[DFT (r2SCAN)] Ti5NbC2N4 (P3m1), neutral Ti vacancy (site 3 of 5), 48-atom cell, from the pure elements: defect formation energy = 3.07 eV
[DFT (r2SCAN)] FePt₂Ni, (100) slab, roughly 9 Å in thickness, outermost Fe sites occupied by Co: calculated band gap = 0.00 eV
[DFT (r2SCAN)] Au₂Pd₃Sn₂(001) slab (C2/m), 13.1 Å thin film: work function = 4.60 eV
[DFT (r2SCAN)] Ti9NbZn2 (P4/mmm), Mg substituting for Ti (site 2 of 4), 1 in 18: lattice constant a = 4.024 Å, lattice constant c = 12.37 Å, mean distance from the doped site to its 12 nearest neighbours = 2.858 Å, change in volume per atom = 0.664 %
[r2SCAN+SOC] Ta₂VRh (P4₂/mmc), point defect Ti(Ta), 1 out of 16 (remark: doubtful: it includes the strain energy of another functional's geometry): substitution energy = -0.40 eV
[HSE06@PBE] corundum-type Ga₂O₃(0001) slab, 6.7 Å thin film: ionization potential = 8.20 eV
[DFT (LDA)] triclinic CaSi₂O₅ (remark: doubtful: it includes the strain energy of another functional's geometry): energy of formation = -3.31 eV per atom [measured: formation enthalpy -2483 kJ/mol (by high-temperature oxide melt calorimetry)]
[DFT (r2SCAN)] chalcopyrite CuAlSe₂, point defect C(Se), 5% C substitution: lattice constant a = 5.550 Å, lattice constant c = 10.92 Å, mean distance from the doped site to its 4 nearest neighbours = 1.931 Å, change in volume per atom = -2.735 %
[vdW-DF2] Gd₂CoAl₄Ge₂ (I4/mmm): calculated band gap = 0.00 eV
[DFT-PBEsol] Hg2OS (I-42d): energy of formation = -0.19 eV per atom
[hybrid DFT (HSE06)] Mg₃CdS₄ (P-43m), point defect Ga(Cd), 1 out of 8 (remark: doubtful: it includes the strain energy of another functional's geometry): substitution energy = 1.43 eV
[rev-vdW-DF2] MoSi₇C₈ (I-4m2), point defect Bi(Si) (site 2 of 2), 1 out of 14 (remark: doubtful: it includes the strain energy of another functional's geometry): substitution energy = 5.38 eV
[DFT-PBEsol] Sr₃Cu₂Sn₄(001) slab (C2/m), 9.1 Å thin film: surface energy = 0.76 J/m²
[DFT (r2SCAN)] Mn3Cu3Se8 (R-3m), neutral Cu vacancy (6-fold site), 28-atom cell: mean outward shift of the defect site's first shell of neighbours = -0.032 Å, largest shift of a host atom = 0.134 Å
[DFT (r2SCAN)] Ca4MgSe5 (R-3m), neutral Ca vacancy (site 1 of 2), 30-atom cell: mean outward shift of the defect site's first shell of neighbours = 0.060 Å, largest shift of a host atom = 0.067 Å
[DFT (LDA)] B2 CoAl (Pm-3m), point defect Zn(Al), 1 out of 16: density of states within about 0.4 eV of the Fermi level = 0.456 states/eV per atom
[DFT (r2SCAN)] ZrAuGe₂(101) slab (P4/nmm), 14.4 Å thin film (remark: doubtful): density of states within about 0.2 eV of the Fermi level = 0.424 states/eV per atom
[DFT (r2SCAN)] MoMn2Co (Fm-3m) (remark: doubtful): density of states within about 0.4 eV of the Fermi level = 0.524 states/eV per atom, spin polarisation near the Fermi level = 19.50 %, largest spin moment on one atom = 2.845 μB
[DFT-PBEsol] CaCu₂P₂ (I4/mmm), neutral point defect Vac(Cu), supercell of 25 atoms: density of states within about 0.4 eV of the Fermi level = 0.239 states/eV per atom
[DFT (r2SCAN)] MgVI4, neutral I vacancy (next to 1 Mg and 2 V) in a sheet, 36-atom cell: ionization potential = 4.28 eV
[HISS] Zn2TaN3 (Cmc21), (100) surface, 4.9 Å film: calculated smallest direct gap = 4.172 eV
[DFT-PBEsol] LiCaGaN2 (P21/c), (010) surface, 3.4 Å film: electron affinity = 2.69 eV
[DFT-PBEsol] Rb₄Al₂InGa₃ (Cm): energy of mixing from Rb4Al5In and Rb4InGa5 in the Imm2 structure = -13.58 meV/atom
[hybrid DFT (HSE06)] KNaS (Pnma), point defect Se(S), 1 out of 8: calculated widest gap near the Fermi level = 3.486 eV, calculated gap between filled and empty levels = 3.486 eV